Computed values

CaSnSe2 (space group P4/mmm, no. 123) | PBEsol (remark: doubtful) | excess enthalpy over a mechanical mixture of Fm-3m SnSe and Fm-3m CaSe: -4.884 meV atom⁻¹
LiKMoO4 (space group I-4, no. 82), lattice fixed to that of LiAgMoO4 | LDA | calculated smallest valence-to-conduction band gap at the same k-point: 4.304 eV
Ag3AsSe4 (space group P-43m, no. 215), -1.6% isotropic strain within the (111) plane | r2SCAN+D3(BJ) | calculated bandgap: 0.00 eV
Sr4As2HBr (space group R-3m) | rev-vdW-DF2 | average volume per atom: 29.9 Å³ per atom
Be3N2 (space group P63/mmc, no. 194), -1.2% isotropic strain within the (0001) plane | r2SCAN | calculated bandgap: 3.95 eV; vs lab value: Be3N2 (Ia-3): band gap = 3.8 eV (film, ellipsometry)
TiFeCoSi (space group I-4m2, no. 119) | r2SCAN | magnetization M: 0.25 μ_B/atom; vs lab value: TiFeCoSi (F-43m): saturation moment per atom = 0.3108 μB (magnetometry)
In4Al3N7 (space group R3m) | PBEsol | directionally averaged hole effective mass (harmonic mean): 0.321 m0 | Hill-averaged shear modulus GH: 67.77 GPa | polycrystalline Young's modulus (Hill): 177.7 GPa | C11: 260.8 GPa | C12: 103.0 GPa
cubic perovskite BaFeO3 | r2SCAN+SOC | magnetization M: 0.80 μ_B/atom; vs lab value: saturation moment per atom = 0.7 μB (cubic perovskite, powder, in a saturating field, magnetisation)
RuTe2 (space group Pa-3), at 1 GPa | HSEsol | calculated smallest valence-to-conduction band gap at the same k-point: 0.970 eV
In4NAs3 (space group Pmm2, no. 25) | optB88-vdW | average volume per atom: 25.9 Å³ per atom
LuC3O6H3 (space group R3m, no. 160) | HSE06 | calculated bandgap: 5.81 eV
Rb2H2S (space group C2/c) | PBEsol | lowest q = 0 optical phonon frequency ν_opt (minus sign if imaginary): -116.5 1/cm | one-third of the trace of the high-frequency dielectric tensor: 3.489 | directionally averaged long-wavelength refractive index: 1.868
RuIrGeSi (space group Cmmm) | SevenNet-l3i5 (machine-learned potential) (remark: without LO-TO splitting) | highest optical phonon frequency at Γ: 372 1/cm
Ti2TaMo3 (space group P3m1, no. 156) | PBEsol | average DOS within approximately ±0.2 eV of the Fermi level: 1.134 states/eV per atom | Hill-averaged shear modulus GH: 60.75 GPa | polycrystalline Young's modulus (Hill): 165.9 GPa | C11: 278.1 GPa | C12: 176.2 GPa | C13: 168.6 GPa
Ga2Al4N5P (space group P3m1, no. 156), +2.25% biaxial (11-20) strain at constant perpendicular cell length | HSEsol+SOC | average DOS within approximately ±0.4 eV of the Fermi level: 0.034 states/eV per atom | energy difference ΔE with respect to the unstrained lattice: 15.26 meV atom⁻¹ | ⟨σ∥⟩ (tension positive): 8.888 GPa
LaCo2SiAs (space group I4mm, no. 107) | mBEEF | average DOS within approximately ±0.2 eV of the Fermi level: 0.502 states/eV per atom | electron spin polarization in an energy window around EF: 1.08 % | largest on-site spin moment: 0.883 μ_B
CuIr3 (space group Cmmm, no. 65) | BEEF-vdW | calculated bandgap: 0.00 eV
Na6OSe2 (space group P-3m1, no. 164) | HSE06 | formation energy: -1.14 eV atom⁻¹
InSnSb (space group P3m1, no. 156), -0.75% [0001] uniaxial strain | LDA | calculated bandgap: 0.00 eV
YTi2 (space group R-3m), on the lattice of YSc2 | optB86b-vdW | average DOS within approximately ±0.2 eV of the Fermi level: 1.796 states/eV per atom | average vF: 1.796 10⁵ m/s
NbPt2Ag (space group P4/mmm, no. 123) | HSE06 | formation energy: -0.40 eV atom⁻¹
HgZn3S2Se2 (space group P3m1, no. 156) | PBEsol | me*: 0.08 m0
Ba3SrNb2O9 (space group P-3m1, no. 164) | r2SCAN+D3(BJ)-ATM | average volume per atom: 15.5 Å³ per atom; vs lab value: Ba3SrNb2O9 (P63/mmc): volume = 16.33 Å³/atom (diffraction)
TeO2 (space group C2, no. 5), +1.5% isotropic strain within the (100) plane | PBEsol (remark: doubtful: it relaxed to a cell whose proportions differ from the given one's by over 8%; without LO-TO splitting) | highest optical phonon frequency at Γ: 710 1/cm; vs lab value: TeO2 (P41212): highest zone-centre phonon = 786 cm⁻¹ (at 85 K, by Raman scattering, on a single crystal)